Simulation summary

compound	space group	case	functional	remark	volume per atom [Å³ per atom]	measured
tetragonal SrCuBr4	I4/mcm	-	DFT-PBEsol	doubtful	28.3	-
KGaAsH	P3m1	-	PET-OMAD-S (machine-learned potential)	-	21.0	-
rhombohedral Ga3Al4P6Sb	R3m	-	DFT-r2SCAN	-	21.5	-
CaBi2O6	P-31m	-	DFT-HSE06	-	14.8	-
hexagonal Mo4AlGeC2	P-6m2	-	DFT-r2SCAN	-	13.3	-
orthorhombic Hf4CN3	Cmmm	-	PET-OMAD-S (machine-learned potential)	-	11.6	-
tetragonal Ba2Sc2O5	P4/mmm	-	SevenNet-l3i5 (machine-learned potential)	-	16.2	-
BaPb3Se4	Cmmm	-	PET-OMAD-S (machine-learned potential)	-	30.2	-
tetragonal Ti8Fe3Ni	P422	-	HSEsol	-	14.4	-
triclinic ordered BaAs0.25P2.75	P1	-	DFT-r2SCAN	-	25.8	-
tetragonal ScIr2In	P4/mmm	-	rMS-RPBEl	-	16.5	-
periclase (MgO)	-	-	WC	-	9.4	volume 9.34 Å³/atom (diffraction)
tetragonal Cu4TiTe4	I-42m	+1.5% uniaxial strain along [110]	PET-MAD-S 1.6 (machine-learned potential)	-	24.0	-
Nb4AuSiC2	P-6m2	-	DFT-r2SCAN	-	14.5	-
Bi2Te2S	C2/m	-	r2SCAN+D3(BJ)	-	31.8	Bi2Te2S (R-3m): volume 32.48 Å³/atom (diffraction)
tetragonal K3TaO8	I-42m	-	DFT-PBEsol	-	15.0	-
Rb2PoI6	I4/m	-	DFT-HSE06	-	47.3	-
Ag2Si	P4/nmm	-	DFT-HSE06	-	17.5	-
hexagonal CaCdOSe	P63mc	-	DFT-HSE06	-	21.1	-
BaYTe2	P4/mmm	-	DFT-r2SCAN	-	35.9	-
tetragonal BeS	P42/mnm	+1.5% biaxial strain in the (001) plane	DFT-PBEsol	-	15.3	-
SiC	P-6m2	-1% uniaxial strain along [11-20]	DFT (LDA)	-	13.1	unstrained SiC (R3m): volume 10.33 Å³/atom (diffraction)
1T-SnSe2	P-3m1	-	PET-MAD-S 1.6+D3(BJ) (machine-learned potential)	-	26.1	volume 25.74 Å³/atom (diffraction)
orthorhombic GaAl2P3	Cmc21	-	DFT-r2SCAN	-	20.5	-